Computed values

Formula  Symmetry  Functional  Formation energy [eV per atom]  observed
In2GeTe4  I-4, tetragonal  r2SCAN+rVV10  -0.22  -
Ca4CdSe5  R3m, rhombohedral  r2SCAN  -1.75  -
HfZr3O  Pm-3m, cubic  PBEsol  -1.17  -
Sr2CoOsO6  I4/m, tetragonal  r2SCAN  -2.11  -
antiperovskite Sr3GeO  Pnma, orthorhombic  r2SCAN  -1.60  -
orthorhombic dicalcium germanide  -  r2SCAN  -0.72  -
zinc-blende aluminum phosphide  -  r2SCAN  -0.74  formation enthalpy -166.5 kJ/mol (single crystal, 298 K)
SrSc2O2  I4/mmm, tetragonal  r2SCAN+rVV10  -2.45  -
BaCuInF7  P21/c, monoclinic  r2SCAN+U  -2.97  -
ScAu4In  I-4, tetragonal  r2SCAN  -0.41  -
K2Pd4P3  I-4m2, tetragonal  r2SCAN  -0.44  -
Sb2O3  Pccn  r2SCANh  -1.39  formation enthalpy -708.7 kJ/mol (298 K, assessed thermochemical value)